Compound	Space group	System	experiment	Theory	Remark	Electron band mass [mₑ]
ZrSiC2	P63mc	-	-	PBEsol	-	0.45
rhombohedral sodium azide	-	-	-	r2SCAN	-	1.49
3C-SiC	F-43m	+2.4% uniaxial strain along [110]	unstrained SiC (zincblende, F-43m): electron mass = 0.31 m_e	MS2	doubtful: the result may have an error that comes from the set-up or the analysis	0.30
InAlP2	P3m1	-4.5% biaxial strain in the (0001) plane, other dimensions held	-	PBEsol	-	0.33
hexagonal boron nitride	P6̄m2, No. 187	-	-	rev-vdW-DF2	-	0.83
tetragonal AlBN₂	P4̄m2, No. 115	-1% (110) biaxial strain	-	optB88-vdW	-	0.43
rhombohedral sodium indate	R3̄m, No. 166	under uniaxial strain of +1% in the [0001] direction, other dimensions fixed	-	mBJ	-	0.43
rhombohedral ordered Mg₀.₅Zn₀.₅Se	R3m, No. 160	-	-	GLLB-SC	-	0.16
NaLi5Sb2	P3m1	-	-	BLYP+D3(BJ)	-	0.31
ScAl2N3	I-4m2	-	-	LDA	-	0.45
NaSbN2	R-3m	-	-	PW91+SOC	-	0.20
rhombohedral KNbO3	R3m	-0.75% biaxial strain in the (0001) plane	-	PBE	-	0.70
zinc-blende GaP	F-43m	at 1.5 GPa	GaP (zincblende, F-43m) at ambient pressure: electron mass = 0.35 m_e (X minimum)	PBE	-	0.32
trigonal YAlNAs	P3m1, No. 156	-	-	PW91	doubtful	0.86
cubic Rb₂NaRhF₆	Fm3̄m, No. 225	cell parameters taken from K₂NaRhF₆	-	LDA	-	1.81
B1 lead(II) selenide	-	+1.5% axial strain in the [001] direction	unstrained PbSe (Fm-3m): electron mass = 0.07 m_e (300 K)	SCAN	-	0.14
RbLuTe2	R-3m	-	-	LDA	-	0.42
wurtzite cuprous chloride	P6₃mc, No. 186	-	CuCl (F-43m): electron mass = 0.5 m_e (quoted handbook value)	PW91	-	0.23
ScAgSe2	P-3m1	-0.75% biaxial strain in the (0001) plane	-	AM05	-	0.38
T2-MgAl₂C₂	-	under an applied pressure of 8 GPa	-	r2SCAN	-	0.35
zincite (zinc(II) oxide)	-	+1.6% biaxial strain parallel to (0001), zero out-of-plane strain	unstrained ZnO (wurtzite, P63mc): electron mass = 0.27 m_e	PBE	-	0.14
cubic lithium phosphide	Fm3̄m, No. 225	-	-	rSCAN	-	0.43
NaTaN2	R-3m	-	-	PBE	-	0.62
strontiofluorite (strontium fluoride)	-	-	-	GLLB-SC	-	0.57
trigonal ordered Sc₀.₅Ga₀.₅N	P3m1, No. 156	-	-	r2SCAN+SOC	-	0.23
ScInN2	P-4m2	-	-	LDA	-	0.28
cubic rubidium sulphide	-	+2.25% axial strain in the [001] direction	-	PBE	-	0.34
zinc-blende Si₀.₅Ge₀.₅	F4̄3m, No. 216	+1% biaxial strain parallel to (001), zero out-of-plane strain	-	GFN1-xTB (tight binding)	-	0.32
monoclinic Na₃ScIn₂S₆	C2/m, No. 12	-	-	PBEsol	doubtful	0.58
dolomite CaMgC₂O₆	-	-2% (0001) biaxial strain	-	r2SCAN	doubtful	2.18
trigonal YAlN₂	P3m1, No. 156	-	-	PBEsol+SOC	-	0.25
trigonal SrMg₂N₂	P3̄m1, No. 164	+0.8% (0001) biaxial strain	-	LDA	-	0.51